Calculated properties

NaB2CN (Pmmn) by r²SCAN → volume 10.8 Å³ per atom
MgBe2H6 (C2) by r²SCAN → volume 9.4 Å³ per atom
dimanganese trioxide (No. 148) by r2SCAN+rVV10 → volume 9.9 Å³ per atom [expt.: Mn2O3 (Ia-3): volume 10.45 Å³/atom (diffraction)]
TmBS3 (No. 176) by HSE06 → volume 22.1 Å³ per atom
Eu2AlTaO6 (No. 148) by r²SCAN → volume 11.7 Å³ per atom
Ba2ZrTeO6 (No. 148) by r²SCAN → volume 15.4 Å³ per atom
Mg3Mn2Co2H12 (No. 6) by r²SCAN → volume 8.0 Å³ per atom
RaCaI4 (No. 13) by HSEsol → volume 44.4 Å³ per atom
CaMnSi2O6 (No. 15) by r2SCAN+U → volume 11.6 Å³ per atom [expt.: volume 11.65 Å³/atom (diffraction)]
Sr2MnTeO6 (No. 148) by r2SCAN+U → volume 13.0 Å³ per atom
MnMoO4 (I41/a) by PBE+U → volume 12.1 Å³ per atom [expt.: MnMoO4 (C2/m): volume 14.23 Å³/atom (diffraction)]
EuNi2As2 (No. 139) by GGA-PBE → volume 17.1 Å³ per atom
(C4H8O2)(Br2) (No. 12) by vdW-DF2 → volume 11.8 Å³ per atom
ZrCu2 (No. 139) by r²SCAN → volume 15.2 Å³ per atom
LuRh2In2 (No. 139) by r²SCAN → volume 20.8 Å³ per atom
Hf3Pb (No. 221) by r²SCAN → volume 22.1 Å³ per atom
AgBaErS3 (No. 12) by r²SCAN → volume 24.4 Å³ per atom [expt.: volume 24.02 Å³/atom (diffraction)]
FeSi-type osmium monosilicide by r²SCAN → volume 13.5 Å³ per atom [expt.: volume 13.22 Å³/atom (diffraction)]
K3AuO (Pm-3m) by r2SCAN+rVV10 → volume 27.8 Å³ per atom [expt.: volume 28.78 Å³/atom (diffraction)]
V2Rh4GeAs (No. 123) by GGA-PBE → volume 14.0 Å³ per atom
Y6NiI10 (No. 2) by r2SCAN+rVV10 → volume 36.2 Å³ per atom [expt.: volume 36.06 Å³/atom (293 K, diffraction)]
W3Ir7Cu10 (P4/mmm), no spin by GGA-PBE → volume 13.5 Å³ per atom
stannic selenide (No. 140) by GGA-PBE → volume 26.3 Å³ per atom [expt.: SnSe2 (P-3m1): volume 25.74 Å³/atom (diffraction)]
Li2NiAlO4 (P2/c) by r2SCAN+U → volume 8.2 Å³ per atom
Mn3CoPd2As3 (No. 38) by r²SCAN → volume 15.2 Å³ per atom
Sr2NbO3N (No. 36) by r2SCANh → volume 14.8 Å³ per atom
SrIn4 (No. 12) by r²SCAN → volume 28.5 Å³ per atom
AgCrF4 (No. 14) by r2SCAN+U → volume 13.2 Å³ per atom
Gd4C2H2Se (No. 166) by HSE06 → volume 17.5 Å³ per atom
CsHgI3 (No. 212) by GGA-PBE → volume 105.4 Å³ per atom
CoCrO4 (I-4) by r2SCAN+U → volume 20.1 Å³ per atom [expt.: CoCrO4 (Cmcm): volume 11.92 Å³/atom (diffraction)]
PdBeAs (No. 129) by r²SCAN → volume 14.1 Å³ per atom